{"formula": "Li4CrO5", "sg": "C2/c", "xc": "TASK", "calculated energy difference ΔEg between the smallest direct and fundamental band gaps in TASK [eV]": 0.05}
{"formula": "GeIr2Se2S", "sg": "#4", "xc": "r2SCAN+rVV10", "formation energy from the elements [eV atom⁻¹]": -0.5}
{"formula": "Rb2KGe3Cl9", "sg": "#2", "xc": "r2SCAN+rVV10", "density [g/cm3]": 2.86, "energy relative to the most stable decomposition products [meV atom⁻¹]": 0, "atomization energy per atom [eV atom⁻¹]": 3.33}
{"formula": "Ra2Pb(BO3)2", "sg": "#12", "xc": "r²SCAN", "magnetic moment per atom [Bohr magnetons per atom]": 0.0}
{"formula": "NaLiAuIn", "sg": "F-43m", "xc": "r2SCAN, for the best-conducting or the mean polarisation", "energy of the first plasmon for the polarisation of highest conductivity or averaged over polarisations [eV]": 2.65}
{"formula": "LiBaSb", "sg": "#194", "xc": "G0W0 with spin-orbit coupling", "calculated band gap [eV]": 1.5}
{"formula": "B2 MgTl", "sg": "Pm-3m", "xc": "r²SCAN", "volume per atom [Å³ per atom]": 24, "observed": "volume 23.88 Å³/atom (diffraction)"}
{"formula": "ZnGa2O4", "sg": "#74", "xc": "HSE", "calculated minimum direct band gap [eV]": 3.37}